{"formula": "Li2NbSe2", "sg": "P-4m2", "case": "P-4m2 order with 67% unlike pairs", "xc": "SevenNet-0 (machine-learned potential)", "volume [Å³/atom]": 21.6}
{"formula": "BaTaO3", "sg": "Pm-3m", "xc": "PBE", "volume [Å³/atom]": 14.0}
{"formula": "Be3ZnSe4", "sg": "P-43m", "xc": "PBE", "volume [Å³/atom]": 18.9}
{"formula": "BePbF4", "sg": "Pnma", "case": "at 2 GPa", "xc": "rev-vdW-DF2", "volume [Å³/atom]": 13.4, "expt.": "BePbF4 (Pnma) at ambient pressure: volume 12.91 Å³/atom (diffraction)"}
{"formula": "orthorhombic tungsten semicarbide", "xc": "PBE", "volume [Å³/atom]": 12.7}
{"formula": "tetragonal NbNi9Al2", "sg": "P4/mmm", "xc": "optB88-vdW", "volume [Å³/atom]": 11.7}
{"formula": "beta-trisilicon tetranitride", "case": "-0.8% biaxial strain in the (11-20) plane", "xc": "GFN1-xTB (tight binding)", "volume [Å³/atom]": 11.2, "expt.": "unstrained Si3N4 (P63/m): volume 10.42 Å³/atom (diffraction)"}
{"formula": "AlB7P8", "sg": "P-6m2", "xc": "GFN1-xTB (tight binding)", "volume [Å³/atom]": 17.2}